## niobium cobalt nickel silicide (NbCoNiSi<sub>2</sub>) (F222)
rMS-RPBEl results
remark: doubtful
volume: 13 Å³ per atom

## orthorhombic tridymite (SiO<sub>2</sub>) (C222<sub>1</sub>)
Tersoff (force field) results
volume: 16 Å³ per atom
experiment: volume = 15.08 Å³/atom (diffraction)

## NbCu<sub>3</sub>Se<sub>3</sub>Te (R3m)
PBEsol+DMFT results
largest lasting moment of a d shell in the paramagnet: 0.072 μB
largest instantaneous moment of a d shell: 1.708 μB

## TiMo<sub>4</sub> intermetallic (R-3m)
r²SCAN results
theoretical band gap: 0.0 eV

## AlGa<sub>5</sub>N<sub>2</sub>P<sub>4</sub> (P3m1)
PET-OMat-S (machine-learned potential) results
remark: without LO-TO splitting
top optical phonon: 589 cm⁻¹

## BaAg<sub>5</sub> intermetallic (F-43m)
GGA-PBEsol results
volume: 21 Å³ per atom
experiment: BaAg5 (P6/mmm): volume = 21.94 Å³/atom (diffraction)

## cadmium mercury zinc selenide (Cd<sub>2</sub>HgZn<sub>3</sub>Se<sub>6</sub>) (P3m1)
Stillinger-Weber (force field) results
shear modulus (Hill average): 27.22 GPa
Young's modulus (Hill average): 70.89 GPa
elastic constant C11: 108.1 GPa
elastic constant C12: 44.69 GPa
elastic constant C13: 36.02 GPa
elastic constant C33: 91.75 GPa

## CoAg<sub>5</sub> intermetallic (P4/mmm)
vdW-DF-C09 results
density of states within about 0.2 eV of the Fermi level: 0.768 states/eV per atom
spin polarisation near the Fermi level: -61.92 %
largest spin moment on one atom: 1.747 μB